Crystal & Space group & Case & Method & Remark & Volume [Å^3/atom] & observed \\
\hline
Au3AgBi2 & I4/mmm & - & HSE06 hybrid DFT & - & 24.1 & - \\
LaCd2SnGe & I4mm & - & PET-OMat-S (machine-learned potential) & - & 25.5 & - \\
L10 MnNi & No. 123 & - & HSE06 hybrid DFT & - & 13.0 & volume = 11.89 Å³/atom (diffraction) \\
Ag2CdSiSe2Te2 & C2 & - & DFT-LDA & - & 26.8 & - \\
YNiHgSi$_{2}$ & No. 119 & - & optB86b-vdW & - & 17.3 & - \\
HfZr4Au & P4/mmm & - & DFT (PBEsol) & - & 21.1 & - \\
Ga$_{5}$N$_{3}$As$_{2}$ & No. 160 & - & DFT (PBEsol) & - & 15.4 & - \\
GaAlSe3 & Cc & - & r2SCAN meta-GGA & - & 25.4 & - \\
Ga$_{2}$Al$_{4}$N$_{5}$As & No. 8 & - & DFT (PBEsol) & - & 12.3 & - \\
ZrSn$_{2}$Te$_{6}$ & No. 148 & - & HSE06+D3(BJ) & - & 29.6 & - \\
V10InGa & C2/m & -1% biaxial strain in the (100) plane & DFT (PBEsol) & - & 13.5 & - \\
LaCeNi2O6 & R32 & - & PET-OMat-S (machine-learned potential) & - & 11.7 & - \\
Nb3MoS5Se3 & P3m1 & - & rVV10 & - & 20.8 & - \\
Ti$_{2}$NiPd$_{2}$ & No. 8 & - & PET-OMat-S (machine-learned potential) & - & 14.7 & - \\
NbZr2TiN2 & Amm2 & - & DFT (PBEsol) & - & 14.2 & - \\
FeCoGa$_{2}$ & No. 12 & - & r2SCAN meta-GGA & doubtful & 12.1 & - \\
Mo$_{2}$Ge & No. 164 & - & r2SCAN meta-GGA & - & 15.3 & - \\
YbMn$_{2}$Sb$_{2}$ & No. 164 & - & vdW-DF2 & - & 27.5 & volume = 26.35 Å³/atom (diffraction) \\
W$_{4}$Mo & No. 69 & +0.8% uniaxial strain along [010] & r2SCAN meta-GGA & - & 15.9 & - \\
K$_{5}$AuAs$_{2}$ & No. 166 & - & MACE-MPA-0+D3(BJ) (machine-learned potential) & - & 30.1 & K5AuAs2 (P63/mmc): volume = 34.15 Å³/atom (diffraction) \\
L12 VCo$_{3}$ & - & - & HSE06 hybrid DFT & - & 10.3 & VCo3 (P6/mmm): volume = 11.21 Å³/atom (diffraction) \\
AlB$_{3}$N$_{4}$ & No. 215 & - & DFT-LDA & - & 6.8 & - \\
LiAg$_{2}$Si & No. 225 & - & r2SCAN-L & - & 15.4 & - \\
NaGeO$_{6}$I & No. 149 & -3% biaxial strain in the (0001) plane & DFT-LDA & - & 12.0 & - \\